DFT results

With PBEsol, we obtain for hexagonal MnAl2Sn in P63/mmc, #194 a density of 5.862 g/cm³, a mean distance to the nearest neighbour of 2.511 Å, a lattice constant a of 4.339 Å, a lattice constant c of 7.907 Å and a mean distance from the Sn site to its 3 nearest neighbours of 2.505 Å.
Calculations on tetragonal Li10SiP2Se12 in P42mc, #105 (+0.5% strain applied along the [100] axis) with PET-OMat-S (machine-learned potential) yield an energy relative to the unstrained cell of 0.049 meV/atom and a uniaxial stress, positive in tension of 0.136 GPa.
With PBEsol, we obtain for triclinic Sc2HfZr2Co2 in P1, #1 (-1% strain applied along the [100] axis) a density of states within about 0.4 eV of the Fermi level of 1.129 states/eV per atom, an energy relative to the unstrained cell of 0.554 meV/atom and a uniaxial stress, positive in tension of -0.972 GPa.
With PET-OMat-S (machine-learned potential), we obtain for trigonal Ni2AuTe6 in P-31m, #162 an elastic constant C44 of 21.30 GPa, a Poisson's ratio (Hill average) of 0.312, a longitudinal speed of sound in a polycrystal of 3.257 km/s, a transverse speed of sound in a polycrystal of 1.702 km/s and an elastic Debye temperature of 195.9 K.
With SevenNet-l3i5 (machine-learned potential), we obtain for stannite copper cadmium tin selenide in I-42m, #121 (-2% strain applied along the [100] axis) a volume of 25.3 Å³/atom. Experimentally, unstrained Cu2CdSnSe4 (I-42m) has a volume of 24.26 Å³/atom (diffraction).
With r2SCAN0, we obtain for monoclinic LaAlSe2 in Cm, #8 (P = 1.5 GPa) a median energy of the optical transitions of 5.263 eV.
With r2SCAN+D3(BJ), we obtain for trigonal In2GaSe2S in P3m1, #156 (P = 1 GPa) a volume of 25.9 Å³/atom.
With SOGGA, we obtain for tetragonal BaAgIn6 in P4/mmm, #123 a density of states within about 0.2 eV of the Fermi level of 0.264 states/eV per atom.
Calculations on cubic PtCuGaMg in F-43m, #216 with MACE-MPA-0 (machine-learned potential) yield an energy of formation of -0.48 eV/atom.
Calculations on zinc gallium oxide spinel ((001) plane strained biaxially by +1.5%) with r²SCAN (remark: doubtful) yield a hole mass (harmonic mean over directions) of 1.622 m_e.
With TM, we obtain for rhombohedral AlAgF6 in R-3, #148 (lattice parameters set to RhAgF6 values) (remark: doubtful: a missing or small moment may come from starting with too little spin, or none) a density of states within about 0.2 eV of the Fermi level of 1.241 states/eV per atom.
With PBEsol, we obtain for CaFeAs2O6 in R3 a volume of 13.0 Å³/atom.